Cd2ZnS2Se [#44], (100) facet, 6.1 Å film
functional: GLLB-SC
calculated VBM–CBM gap: 3.36 eV

MoSSe [Imm2], sheet, 1 layer
functional: MS2
calculated VBM–CBM gap: 1.63 eV
expt.: MoSSe (P3m1): band gap = 1.96 eV (film, 1 layer, 13 K, scanning tunnelling spectroscopy)

GeC [#194], freestanding sheet, 3 layers
functional: rev-vdW-DF2
calculated VBM–CBM gap: 0.77 eV

alpha-PbO2-type SnO2 [#60]
functional: HSE06@PBE
calculated VBM–CBM gap: 3.13 eV
expt.: SnO2 (Pbcn): band gap = 3.74 eV (film, optical transmission)

ferroelectric LiNbO3 [#161]
functional: HSE06@PBE
calculated VBM–CBM gap: 5.45 eV
expt.: optical gap = 3.9 eV (single crystal)

Pd, (001) film, about 10 Å thick, with Au for the outermost Pd
functional: DFT (PBE)
calculated VBM–CBM gap: 0.00 eV

AlP, (110)-oriented film, about 10 Å thick
functional: HSE06@PBE
calculated VBM–CBM gap: 1.68 eV

PbO [#129], freestanding sheet, 1 layer
functional: DFT (LDA)
calculated VBM–CBM gap: 2.49 eV
expt.: bulk PbO (tetragonal alpha-PbO, P4/nmm): band gap = 1.9 eV (optical measurement)

TaN, (11-20)-oriented film, about 7 Å thick, with Nb for the outermost Ta
functional: DFT (r2SCAN)
calculated VBM–CBM gap: 0.00 eV

Sc3Ga2N5 [#12], (100) facet, 9.0 Å film
functional: DFT (r2SCAN)
calculated VBM–CBM gap: 1.15 eV

Ni2Al5 [#166], (11-20) facet, 4.2 Å film
functional: revPBE
calculated VBM–CBM gap: 0.00 eV

GaP, (110)-oriented film, about 12 Å thick
functional: HSE06@PBE
calculated VBM–CBM gap: 1.86 eV